[PBEsol] Mg3Zn5O8 in P3m1: lattice constant a = 3.256 Å, lattice constant c = 20.67 Å, density = 4.617 g/cm³, mean distance to the nearest neighbour = 1.973 Å, shortest distance from Zn to its first shell of neighbours = 1.975 Å, longest distance from Zn to its first shell of neighbours = 1.990 Å
[PBE] ordered W0.5Mo0.5SSe, 2D sheet: electron affinity = 4.00 eV
[PBE] ZrSi3O8 in Pm (remark: doubtful): mean electron effective mass = 1.30 m_e
[PBEsol] Ga8P3NAs4 in R3m, -0.75% biaxial strain in the (0001) plane: lattice constant a = 7.623 Å, lattice constant c = 18.94 Å, density = 5.039 g/cm³, mean distance to the nearest neighbour = 2.257 Å, shortest distance from As to its first shell of neighbours = 2.368 Å, longest distance from As to its first shell of neighbours = 2.475 Å
[PET-MAD-S 1.6 (machine-learned potential)] Pb4Zn2SeTe5 in Pm, -0.8% biaxial strain in the (010) plane: volume = 33.2 Å³/atom
[r2SCAN] ordered Zn0.5Cd0.5Se in P3m1, #156, (0001) in-plane biaxial strain of +1.2%: hole mass (harmonic mean over directions) = 0.306 m_e
[PBE] 6H-SiC in P63mc, started as P63mc: volume = 10.6 Å³/atom; vs lab value: volume = 10.36 Å³/atom (6-layer polytype, diffraction)
[LDA] tetragonal zircon BiVO4 in I41/amd, +2.4% uniaxial strain along [110]: computed smallest direct gap = 2.476 eV
[PBEsol] CrNbW2N4 in P3m1, #156: volume = 9.7 Å³/atom
[HSEsol] SnSSe, 2D sheet: computed smallest direct gap = 1.135 eV
[MACE-MPA-0 (machine-learned potential)] IrMoSe2Te2 in P2/m, #10 (remark: without LO-TO splitting): highest zone-center phonon frequency = 195 cm-1
[GFN1-xTB (tight binding)] MoSSe in P-6m2, #187 (remark: doubtful: it relaxed to a cell whose proportions differ from the given one's by over 8%): elastic constant C33 = 79.48 GPa, elastic constant C44 = 6.81 GPa, Poisson's ratio (Hill average) = 0.293